First-principles data

Within Boltzmann equation in r2SCAN+U, with Cd's mass set to 65.4, CuCd₂P₂O₈ [P1̄] (temperature: 300, grain: 50, mass of: Cd, mass: 65.4) (remark: without scattering by spins) is found to have a directionally averaged κ_L at 300 K from the r2SCAN+U phonon BTE with one element's mass altered of 4.51 W m-1 K-1, a lattice thermal conductivity along the most conductive direction at 300 K from the Boltzmann transport equation (r2SCAN+U, atomic mass of one element changed) of 5.10 W m-1 K-1, a lowest directional κ_L at 300 K (r2SCAN+U, phonon BTE, one element's mass altered) of 3.72 W m-1 K-1, a ratio of highest to lowest directional lattice thermal conductivity at 300 K from the Boltzmann transport equation with r2SCAN+U and a modified atomic mass for one element of 1.37, a directionally averaged lattice thermal conductivity of the isotopically pure crystal at 300 K from the Boltzmann transport equation using r²SCAN+U, with an altered atomic mass for one element of 4.53 W m-1 K-1 and a κ_L along a at 300 K (r2SCAN+U BTE, one element's mass changed) of 4.72 W m-1 K-1.
Within ensemble Monte Carlo (on r2SCAN's valleys corrected by HSE06), ZnAgLaAs₂ [P3m1] (remark: with imaginary phonons left out, with the atoms held under strain) is found to have a percentage fall in electron velocity from its maximum on doubling the field of 14 %, an electron peak velocity v_peak of 0.42 10⁷ cm/s, a field strength at which the electron drift velocity rises to 90% of its maximum of 72 kV/cm, a Monte Carlo electron mobility along the field of 72 cm² V⁻¹ s⁻¹, an average energy per electron in an electric field of 100 kV/cm of 0.138 eV and a transient electron drift velocity averaged over the initial 50 nm at 100 kV/cm of 0.46 10⁷ cm/s.
Within PBEsol, Co₂Y₃Ge₃ [Cmcm] is found to have a rigidity modulus of 55 GPa and a tensile modulus of 140 GPa.
Within r2SCAN+DMFT at 600 K with a fixed double counting, Co₁₂Ho₂Si₇ [P6̄] is found to have a resistivity change with the assumed scattering rate scaled by 0.1 of 64 %.
Hf₂ScN₂ [Immm] was studied in the Boltzmann equation for a metal (on r2SCAN's electron-phonon coupling, with PBEsol's spin-orbit correction), where its r2SCAN electron mean free path at 300 K, including any spin-orbit correction equals 4.4 nm, its phonon-limited electrical resistivity at 300 K (r2SCAN, including any spin-orbit correction) equals 36.31 uOhm cm, its r2SCAN resistivity of a square wire of width 8 nm at 300 K, including any spin-orbit correction equals 36.4 uOhm cm, its r2SCAN Drude scattering time τ of electrons at 300 K, including any SOC correction equals 7.4 fs, its electrical resistivity anisotropy ratio (max/min) equals 1.80 and its e-ph-limited resistivity at 300 K, minimised over current direction equals 26.82 uOhm cm.
Within r2SCAN+rVV10, Ga2SiTe [I-42d] is found to have a theoretical density of 4.81 g cm⁻³, a decomposition energy (negative if stable) of 28 meV/atom and an E_coh of 3.53 eV per atom.
The (0001) surface of Sc2N [R-3m] was studied in PBEsol, where its surface energy equals 1.43 J m⁻².
P₄O₇S [P1̄] was studied in r2SCAN+rVV10, where its theoretical density equals 2.46 g cm⁻³, its decomposition energy (negative if stable) equals 80 meV/atom and its E_coh equals 4.82 eV per atom.
Within phonons at Γ and the response to a field (r2SCAN+rVV10), ZnAl2Se2S2 [C2] is found to have a relative permittivity ε_r (static, AMSET input) of 7.9 and an effective polar optical phonon energy of 41 meV.
Within r2SCAN+rVV10, SmCsGeSe₄ [P2₁2₁2₁] is found to have a theoretical density of 5.15 g cm⁻³ and a decomposition energy (negative if stable) of -31 meV/atom. As measured, it has a density of 5.134 g/cm³ (orthorhombic, X-ray density).
Within r2SCAN, Sc₅SiS₄ [I4/m] is found to have a rigidity modulus of 64 GPa and a tensile modulus of 157 GPa.
Within derived from Berry phases for the Born charges (r2SCAN+U), Ge₂VO₆ [C2/c] is found to have a maximum principal-axis Born charge Z* for V of 5.73 e.
Ba4Cu2O7 [P21/c] was studied in Boltzmann equation in r2SCAN+U, where its coherence fraction κ_C/κ_L at 300 K (r2SCAN+U, BTE) equals 6.54 %, its lattice thermal conductivity anisotropy κ_max/κ_min at 300 K (r2SCAN+U, BTE) equals 1.03, its lowest directional κ_L at 300 K (r2SCAN+U, phonon BTE) equals 3.82 W m-1 K-1, its mean phonon Γ/ω at 300 K (r2SCAN+U BTE) equals 2.78 % and its r2SCAN+U BTE lattice thermal conductivity κ_lat at 300 K, averaged over x, y and z equals 3.88 W m-1 K-1.
Within HSE06, Bi3AsS3 [R3m] is found to have a calculated smallest valence-to-conduction band separation at the same k-point of 1.89 eV.
silicon dioxide [P4₂/mnm] (temperature: 300) was studied in Boltzmann equation in PET-MAD, on a structure that the potential relaxed and DFT didn't, where its relative coherence contribution to the lattice thermal conductivity at 300 K (BTE, machine-learned potential) equals 0.48 %, its relative contribution of four-phonon processes to the scattering of heat-carrying modes at 300 K, from the Boltzmann transport equation with a machine-learned potential equals 2.9 %, its mean free path above which phonons carry half of the heat at 300 K (Boltzmann transport, machine-learned potential) equals 43.7 nm, its κ_ph(300 K) along a from Boltzmann transport with a machine-learned force field equals 59.38 W m-1 K-1, its κ_lat along the b axis at 300 K from the phonon Boltzmann equation with a machine-learned potential equals 59.38 W m-1 K-1 and its c-axis phonon thermal conductivity κ_ph at T = 300 K (Boltzmann transport equation, MLFF) equals 105.02 W m-1 K-1. In the lab, SiO2 (P42/mnm) shows a thermal conductivity of 80 W/(m K) (single crystal, 295 K, time-domain thermoreflectance).
AlCdSbTe [R3m] was studied in Boltzmann equation in r2SCAN+rVV10, where its off-diagonal fraction κ_OD/κ_L at 300 K (BTE, r2SCAN) equals 0.00 %, its ratio of maximum to minimum directional lattice thermal conductivity at 300 K from the Boltzmann transport equation with the r2SCAN functional equals 1.40, its lattice thermal conductivity along the least conductive direction at 300 K (BTE, r2SCAN) equals 6.47 W m-1 K-1, its mean fractional phonon linewidth at T = 300 K from r²SCAN Boltzmann transport calculations equals 1.00 % and its r2SCAN BTE lattice thermal conductivity at 300 K, averaged over x, y and z equals 8.18 W m-1 K-1.
Within r2SCAN, Zr2AlSi2 [Immm] is found to have a transport spin polarization (negative if minority spins dominate) of 0.00 %, a minimum plasma frequency over all directions of 3.56 eV, a ħω_p (largest principal component) of 4.68 eV, a product of bulk resistivity and electron mean free path of 15.9 10⁻¹⁶ Ω m², a (ρλ)_min (best transport axis) of 14.1 10⁻¹⁶ Ω m² and a resistivity × electron MFP, worst axis of 20.1 10⁻¹⁶ Ω m².
Within HSE06, Mg6ZrO8 [Fm-3m] is found to have a calculated smallest valence-to-conduction band separation at the same k-point of 6.30 eV, a theoretical density of 3.85 g cm⁻³ and a decomposition energy (negative if stable) of 131 meV/atom.
Within r2SCAN, a CoHf₂(3 1 2) slab [I4/mcm] is found to have a work function of 3.95 eV.
Within r2SCAN, Tm6Cu16Al7 [Fm-3m] is found to have a formation enthalpy of -0.42 eV per atom.
Within r2SCAN+U, Ra4Ag2O7 [P21/c] is found to have a bulk modulus B of 78 GPa.
Within G₀W₀@r2SCAN, Zn₃Au [Pm3̄n] is found to have a τ_e at 2 eV (G₀W₀) of 18.5 fs, an electron IMFP at 2 eV (G0W0) of 13.5 nm, an electron IMFP at 5 eV (G0W0) of 3.06 nm, a G0W0 quasiparticle lifetime of holes 2 eV below the Fermi level of 12.3 fs and a hole λ_inel (2 eV, G₀W₀) of 7.9 nm.
AuTa₂ [Fmmm] was studied in r2SCAN, where its formation enthalpy equals -0.12 eV per atom.
aluminum monoselenide [R3m] was studied in r2SCAN+rVV10, where its net spin moment equals 0.00 μ_B/atom.